1. monocalcium aluminate [P2_1/m], Al-site Re (site 1 of 2), site fraction 1/8: DFT-PBEsol ΔE_sub 7.17 eV
2. AlB4P3As2 [R3m]: HSE12s theoretical largest spacing between adjacent energy levels near the Fermi level 0.870 eV, theoretical highest occupied to lowest unoccupied eigenvalue gap 0.870 eV
3. AuAg4Sn [Amm2]: BEEF-vdW (remark: doubtful: it includes the strain energy of another functional's geometry) formation energy 0.02 eV/atom
4. Ti4Ag5Au [Amm2]: DFT-PBEsol formation energy -0.03 eV/atom
5. SnPt2SSe5 [P3m1], P substituting for S, 1 in 4: HSE06+D3(BJ) (remark: doubtful: it includes the strain energy of another functional's geometry) ΔE_sub 0.74 eV
6. ZnO2 [Pa-3]: DFT-HSE06 theoretical largest spacing between adjacent energy levels near the Fermi level 4.513 eV, theoretical highest occupied to lowest unoccupied eigenvalue gap 4.513 eV [observed: ZnO2 (Pa-3): band gap = 4.5 eV (nanostructure, optical measurement)]
7. SrPb4S5 [Immm]: PET-OMat-S (machine-learned potential) elastic Debye temperature θD 224.5 K
8. K2PtBr4 [P4/mmm], Te substituting for Br, 1 in 16: BLYP net spin magnetisation per cell 1 μ_B, maximum site-projected spin moment 0.585 μ_B
9. anticotunnite lithium oxide: HSE12s theoretical bandgap energy 7.87 eV [observed: Li2O (Fm-3m): band gap = 8.0 eV]
10. ScIr2NiB [P4/mmm], neutral antisite B on the Ni sublattice, 30-atom supercell, elemental reference states: PET-OMat-S (machine-learned potential) formation energy 0.36 eV
11. VNiSi [P3m1], Si-site In (next to 4 Ni), site fraction 1/12: PET-OMat-S (machine-learned potential) ΔE_sub 1.52 eV
12. LaY4Au5, (110) film, about 10 Å thick, with silver in place of the outermost gold: HSEsol (remark: doubtful) density of states within about 0.2 eV of the Fermi energy 0.765 states/eV per atom